Calculated properties

crystal & symmetry & system & functional & remark & result & measured \\
\hline
AlGa$_{3}$O$_{6}$ & R3 & under uniaxial strain of +1.2% in the [1$\bar{1}$00] direction & DFT-PBEsol & - & atomic volume 9.5 Å^3/atom & - \\
Cu$_{5}$Ni$_{4}$Co & P$\bar{6}$m2 & under biaxial strain of -0.75% in the (0001) plane & EAM (force field) & - & atomic volume 11.4 Å^3/atom & - \\
cubic Na3PSe4 & I-43m & - & DFT (r2SCAN) & - & theoretical E$_{g}$^dir 1.516 eV & - \\
Ti$_{2}$W & I4/mmm & - & DFT-PBE & - & mean density of states in a window of roughly ±0.2 eV centred on E$_{F}$ 1.701 states/eV per atom; Fermi velocity averaged over the Fermi surface 2.747 10⁵ m/s & - \\
InGaAsBi & Cm & - & MACE-MPA-0 (machine-learned potential) & - & bulk modulus 41 GPa & - \\
AlZnScO$_{4}$ & R3m & - & revTPSS & doubtful: it includes the strain energy of another functional's geometry & heat of formation -2.75 eV atom⁻¹ & - \\
Pb2SnS2Se & Imm2 & - & DFT (r2SCAN) & - & heat of formation -0.59 eV atom⁻¹ & - \\
Zr4AlN3 & P63/mmc & - & PET-OMat-S (machine-learned potential) & - & lowest zone-center optical phonon frequency (negative if imaginary) 46.74 cm^-1 & - \\
zinc-blende InN & - & under biaxial strain of -1% in the (001) plane & DFT-PBEsol & - & atomic volume 15.3 Å^3/atom & unstrained InN (P63mc): volume 15.39 Å³/atom (diffraction) \\
TiHfSe$_{4}$ & P$\bar{3}$m1 & - & PBE+D3(BJ) & - & mass per unit volume 6.707 g/cc; mean NN distance 2.608 Å; lattice constant a 3.609 Å; unit-cell parameter c 11.90 Å; mean distance between the selenium site and the 3 closest atoms 2.608 Å & - \\
Ga$_{2}$SbAs & P3m1 & P3m1 ordering, 50% unlike pairs & PET-OMat-S+D3(BJ) (machine-learned potential) & - & atomic volume 25.9 Å^3/atom & - \\
Th$_{2}$N$_{2}$BrCl & P2$_{1}$/m & under biaxial strain of +1.5% in the (001) plane & PBE0 & - & theoretical E$_{g}$^dir 4.714 eV & - \\
CoNi2Cu2 & R3m & - & MACE-MPA-0 (machine-learned potential) & - & heat of formation 0.03 eV atom⁻¹ & - \\
Ca2Ge & P63/mmc & - & DFT-PBE & - & heat of formation -0.63 eV atom⁻¹ & - \\
Al$_{4}$NiPt$_{2}$Co & Amm2 & - & DFT (r2SCAN) & - & mean density of states in a window of roughly ±0.2 eV centred on E$_{F}$ 0.410 states/eV per atom & - \\
rhombohedral NbLiO$_{3}$ & R3c & under biaxial strain of +1.5% in the (11$\bar{2}$0) plane & PET-OMat-S (machine-learned potential) & - & atomic volume 11.3 Å^3/atom & unstrained NbLiO3 (R3c): volume 10.62 Å³/atom (diffraction) \\